DFT results

compound, symmetry, system, theory, volume [Å³/atom], experimental value
Ca2AsN3, Cmc21, -, MACE-MPA-0 (machine-learned potential), 15.6, -
Pb4Cd2O4BrCl3, P1, +0.75% biaxial strain in the (010) plane, r2SCAN+rVV10, 22.0, -
Lu2Se3, R-3m, -, MACE-MPA-0+D3(BJ) (machine-learned potential), 27.1, -
SnTi2, P63/mmc, -, r2SCAN, 18.1, volume 17.81 Å³/atom (diffraction)
F2O6PtTe2, P-3, -, r2SCAN+rVV10, 14.2, -
Co3CuNi2, C2/m, -, r2SCAN, 10.8, -
Fe3Mn2Ni, C2/m, at 9 GPa, MACE-MPA-0 (machine-learned potential), 10.4, -
Sc4FeSeS2, P2/m, -, PBEsol, 18.0, -
Hg5Sn3, P4/mmm, -, PBEsol, 24.1, -
CrFeH, Pmma, -, r2SCAN, 7.7, -
CuPt3Rh, I4mm, -, PET-OMat-S (machine-learned potential), 14.8, -
HfS3Sr, R-3, -, HSE06, 25.3, -
MoRu2Ti, P4/mmm, -, r2SCAN, 14.6, -
GeMg2O4, I4/mmm, under 16 GPa, HSE06, 9.5, GeMg2O4 (Fd-3m) at ambient pressure: volume 10.01 Å³/atom (diffraction)
In2NbO8Ta, P2, -, CHGNet 0.3.0 (machine-learned potential), 12.6, -
Br2Cl2Rb2Zn, I4/mmm, -, LDA, 27.8, -
As3CdIn2PSn, Cc, -, PET-OMAD-S (machine-learned potential), 27.4, -
CdOZr3, Cmcm, -, PBEsol, 17.7, -
CsPo, Pbam, +1% isotropic strain within the (001) plane, HSE06, 49.8, -
Nb6V, R-3, +0.75% isotropic strain within the (0001) plane, r2SCAN, 17.4, -
GeIr4Pd4Si3, I4mm, -, PBEsol, 14.8, -
CsK3S2, P-4m2, -, r2SCAN, 37.0, -
Al2SeSCl2, Pm, -, r2SCAN+D4, 24.6, -
CaCoNi3O8, R-3m, -, PBEsol, 11.3, -